First-principles data

formula, symmetry, system, functional, remark, result, expt.
YInCO, R-3m, -, r²SCAN, -, energy of formation -1.38 eV per atom, -
triclinic Ag2InGaBr4I4, "P1, #1", -, r²SCAN, -, hole mass (harmonic mean over directions) 1.479 m_e; highest zone-centre vibration of the computed cell 256.6 cm⁻¹; energy of mixing from AgGaBr2I2 and AgInBr2I2 in the P1 structure 0.730 meV/atom, -
rhombohedral MnCo4Ga3, "R-3m, #166", "-3.6% biaxial strain in the (0001) plane, other dimensions held", PBEsol, -, lowest optical phonon at the zone centre (negative if imaginary) 154.8 cm⁻¹, -
3R-InSe, -, -2% biaxial strain in the (0001) plane, HSE06+D3(BJ), -, volume 27.4 Å³ per atom, -
trigonal SnPbGe2, "P3m1, #156", -, rev-vdW-DF2, -, density of states within about 0.4 eV of the Fermi level 0.151 states/eV per atom; shear modulus (Hill average) 21.33 GPa; Young's modulus (Hill average) 53.92 GPa; elastic constant C11 70.21 GPa; elastic constant C12 24.53 GPa; elastic constant C13 19.48 GPa, -
tetragonal CaAl2Te4, "I422, #97", -, HSE06, -, volume 31.7 Å³ per atom, -
rhombohedral BaAuGe2, "R-3m, #166", -, MS2, -, volume 24.3 Å³ per atom, -
chalcopyrite ZnSnP2, "I-42d, #122", -, GAM, -, computed band gap 1.25 eV, band gap 1.45 eV (298 K)
Sr2Zn3, P-3m1, -, rSCAN, doubtful: it includes the strain energy of another functional's geometry, energy of formation -0.19 eV per atom, -
orthorhombic TiAuZnAl, "Pmmm, #47", -, SG4, -, lowest optical phonon at the zone centre (negative if imaginary) 100.6 cm⁻¹, -
chalcopyrite ZnSiSb2, -, -, PET-OMAD-S (machine-learned potential), without LO-TO splitting, top optical phonon 336 cm⁻¹, -
monoclinic Ba2ZnO2BrCl, "Cm, #8", -, PBEsol, -, volume 23.3 Å³ per atom, -
Mg3La3Zn2Al, P-62m, -, HSEsol, -, volume 25.3 Å³ per atom, -
monoclinic La2Ir2Pd, "C2/m, #12", -, PBEsol, -, computed band gap 0.00 eV, -
tetragonal Ga4Sn2TeS, "I-4, #82", -, PET-MAD-S 1.6 (machine-learned potential), -, volume 27.6 Å³ per atom, -
LuCu4Ga, Cmmm, -, vdW-DF2, doubtful: it includes the strain energy of another functional's geometry, energy of formation -0.13 eV per atom, -
rhombohedral LaAuGa2, "R-3m, #166", -, HSE06, -, volume 22.3 Å³ per atom, -
cubic HfRuRhGa, "F-43m, #216", -, PBEsol, -, lowest optical phonon at the zone centre (negative if imaginary) 173.6 cm⁻¹, -
rhombohedral AuAlSe2, "R-3m, #166", -, LDA, -, computed smallest direct gap 1.513 eV, -
rhombohedral Mg2HgZnS4, "R3m, #160", -, r²SCAN, -, lowest optical phonon at the zone centre (negative if imaginary) 26.93 cm⁻¹; lattice thermal conductivity across the c axis at 300 K 5.194 W/(m K), -
tetragonal La5Ag, "P4/mmm, #123", +1% biaxial strain in the (110) plane, LDA, -, density of states within about 0.2 eV of the Fermi level 1.576 states/eV per atom, -
InAlMo2O8, P-3m1, -, MVS, doubtful, hole mass (harmonic mean over directions) 3.790 m_e, -
Sr2SnSe3, P-3m1, -, PBEsol, -, lowest optical phonon at the zone centre (negative if imaginary) 49.66 cm⁻¹; mean lattice thermal conductivity at 300 K 2.042 W/(m K); lattice thermal conductivity across the c axis at 300 K 2.020 W/(m K); lattice thermal conductivity along the c axis at 300 K 2.086 W/(m K); mean lattice thermal conductivity at 300 K with a single isotope of each element 2.061 W/(m K), -
rock-salt InN, Fm-3m, +0.5% uniaxial strain along [111], LDA, -, lowest optical phonon at the zone centre (negative if imaginary) 286.8 cm⁻¹, -
rhombohedral KNa2Au3P2, "R-3m, #166", +4.5% shear strain between [1-100] and [0001], r2SCAN+SOC, -, energy relative to the unstrained cell 2.635 meV/atom; shear stress 0.818 GPa, -
hexagonal HfWSe2Te2, "P-6m2, #187", -, rVV10, -, volume 25.6 Å³ per atom, -
tetragonal RuSn2, "I4/mcm, #140", +2% biaxial strain in the (110) plane, LDA, -, volume 19.4 Å³ per atom, unstrained RuSn2 (I4/mcm): volume 19.37 Å³/atom (diffraction)
monoclinic Ge3C, "C2/m, #12", -, GFN1-xTB (tight binding), -, lowest optical phonon at the zone centre (negative if imaginary) 46.52 cm⁻¹, -
tetragonal Au2CdSiTe4, "I-4, #82", on the lattice of Au2ZnSiTe4, HSE06, -, computed smallest direct gap 0.730 eV, -
trigonal ordered HgS0.625Te0.375, "P3m1, #156", -, PET-MAD-S 1.6 (machine-learned potential), without LO-TO splitting, top optical phonon 272 cm⁻¹, -
orthorhombic MoCu3, "Pmm2, #25", -, r2SCAN+rVV10, -, energy of formation 0.28 eV per atom, -
rhombohedral La2IrNi, "R3m, #160", -, optB88-vdW, doubtful: it includes the strain energy of another functional's geometry, energy of formation -0.40 eV per atom, -